[PBEsol] GaAlNP in Pmc2₁, -1.5% isotropic strain within the (001) plane: atomic volume = 14.7 Å^3/atom
[PET-OMAD-S (machine-learned potential)] LaYN2 in C2/m: atomic volume = 16.3 Å^3/atom
[SevenNet-l3i5 (machine-learned potential)] Ga4Al2P3As3 in P3m1: atomic volume = 22.2 Å^3/atom
[PBEsol] GeSi₂O₆ in C222, +2% isotropic strain within the (100) plane: atomic volume = 15.2 Å^3/atom
[SevenNet-0+D3(BJ) (machine-learned potential)] Al2AsP in P-4m2: atomic volume = 21.5 Å^3/atom
[PBE] Ta2O5 in Pmm2: atomic volume = 12.5 Å^3/atom; vs experimental value: Ta2O5 (Pmmm): volume 12.73 Å³/atom (diffraction)
[GFN1-xTB (tight binding)] zirconium tungsten molybdenum sulfide Zr₂WMoS₈ in P3m1, at p = 1 GPa (remark: doubtful: it relaxed to a cell whose proportions differ from the given one's by over 8%): atomic volume = 18.9 Å^3/atom
[PET-OMAD-S (machine-learned potential)] indium gallium oxide InGaO₃ in Cm, -1.5% [010] uniaxial strain: atomic volume = 11.9 Å^3/atom; vs experimental value: unstrained InGaO3 (P63/mmc): volume 11.42 Å³/atom (diffraction)
[rigid-ion Morse (force field)] ordered Zr₀.₅Ti₀.₅O₂ in Cmmm, -0.5% isotropic strain within the (001) plane: atomic volume = 11.5 Å^3/atom
[PBE] Al₂NP in P4̄m2: atomic volume = 15.1 Å^3/atom
[SCAN] anatase-type ZrO₂: atomic volume = 14.3 Å^3/atom; vs experimental value: ZrO2 (P21/c): volume 11.88 Å³/atom (diffraction)
[r2SCAN+D3(BJ)] ordered GaSe₀.₈₇₅S₀.₁₂₅ in Pm: atomic volume = 24.1 Å^3/atom